crystal, space group, case, method, remark, result, experimental value
inverse Heusler Fe2CoSi, F-43m, "(110) surface, 3.9 Å film", HSE06 hybrid DFT, -, calculated band-gap energy 0.00 eV, -
TaRu2Ge, "I4/mmm, #139", "(1 0 0) face, 8.3 Å film", HSE06 hybrid DFT, -, work function 4.64 eV, -
D022 tantalum trialuminide, -, "Sb-on-Al substitution (site 1 of 2), 1 in 27", r2SCAN+SOC, -, ΔE_sub 2.48 eV, -
SrZr2Pt2, I4/mmm, "neutral Pt interstitial, 25-atom cell", vdW-DF3-opt2, -, density of states within about 0.4 eV of the Fermi energy 0.587 states/eV per atom, -
alpha-Sr2VO4, "I4/mmm, #139", "(0 0 1) face, 18.9 Å film", DFT (PBEsol), -, density of states within about 0.2 eV of the Fermi energy 0.359 states/eV per atom; degree of spin polarisation around E_F 83.80 %, -
NiPtPd4Tl2, "Cmmm, #65", -, SOGGA, -, density of states within about 0.4 eV of the Fermi energy 0.964 states/eV per atom; degree of spin polarisation around E_F -20.65 %; largest on-site spin moment 0.463 μB; formation energy referenced to the P4/mmm phases of PtPd2Tl and NiPd2Tl 3.443 meV/atom, -
FeRh2Al8, -, "(001) thin film, about 11 Å thick (on the ordered crystal's own axes)", r2SCAN meta-GGA, not the ground state; doubtful, degree of spin polarisation around E_F 1.99 %, -
ordered In0.5Ga0.5N, "P-4m2, #115", "neutral In-on-Ga antisite, 32-atom cell", OFR2, -, calculated width of the largest electronic gap close to E_F 0.222 eV; calculated energy separation between the highest filled and lowest empty states 0.222 eV, "In0.5Ga0.5N (alloy, wurtzite, P63mc): band gap 1.75 eV (film, 295 K, optical absorption)"
Mo2SSeTe2, -, "neutral Te vacancy (site 2 of 2) in a sheet, 36-atom cell, from the pure elements", SevenNet-l3i5+D3(BJ) (machine-learned potential), -, energy of formation 1.63 eV, -
MgNbPd6, "P4/mmm, #123", "neutral Mg-on-Nb antisite, 32-atom cell", r2SCAN meta-GGA, -, density of states within about 0.4 eV of the Fermi energy 0.653 states/eV per atom, -
MnTe2, P-3m1, "sheet, 2 layers", PBEsol+DMFT, -, largest lasting magnetic moment of any d shell in the paramagnetic regime 3.235 μB; maximum equal-time d-shell moment 3.447 μB, -
PtCuZn3Sn2, P63/mmc, "neutral Zn-on-Sn antisite, 42-atom cell, from the pure elements", SevenNet-0 (machine-learned potential), -, energy of formation 0.08 eV, -